Simulation summary

WC run on Zn4SSe2Te in Pmm2 finished: V/N = 23 Å³/atom
r2SCAN+D3(BJ) run on TiPt4S4Se6 in P3m1 finished: unit-cell edge length a = 3.626 Å, lattice parameter c = 26.93 Å, density = 7.748 g/cm3, average nearest-neighbour interatomic distance = 2.464 Å, shortest center-to-vertex distance in the S coordination polyhedron = 2.403 Å, longest S–neighbour distance in the first coordination sphere = 2.447 Å
PBEsol run on Sc2Au2Cd3 in R-3m, -2.4% biaxial strain parallel to (0001) finished: near-Fermi-level density of states (DOS, window half-width ≈ 0.2 eV) = 0.448 states/eV per atom, E_strained − E_unstrained = 15.23 meV per atom, mean in-plane stress (negative in compression) = -5.035 GPa
MACE-MPA-0 (machine-learned potential) run on In8N3As4Sb in P3m1 finished: second-order elastic constant C44 = 15.29 GPa, ν_VRH = 0.366, Vickers hardness HV from an empirical formula = 2.713 GPa, longitudinal acoustic velocity (polycrystalline average) = 3.810 km s⁻¹, polycrystalline shear wave velocity = 1.753 km s⁻¹, ΘD (elastic) = 202.4 K
MACE-MPA-0 (machine-learned potential) run on MnFe2PdNi2 in P4mm (remark: without LO-TO splitting) finished: highest Γ-point phonon frequency = 234 1/cm
r2SCAN+D3(BJ) run on C10H8N6 in P2_1, pressurized to 0.5 GPa finished: V/N = 10 Å³/atom [experimental value: C10H8N6 (P21) at ambient pressure: volume = 9.85 Å³/atom (296 K, diffraction)]
HSE06+D3(BJ) run on HfZr2S2Te3Se in P1, Cm order with 44% unlike pairs finished: near-Fermi-level density of states (DOS, window half-width ≈ 0.4 eV) = 0.125 states/eV per atom
r2SCAN+D3(BJ) run on InGeS3 in C2/m, at 0.5 GPa finished: longest Ge–neighbour distance in the first coordination sphere = 2.263 Å, volume strain εV = -1.572 %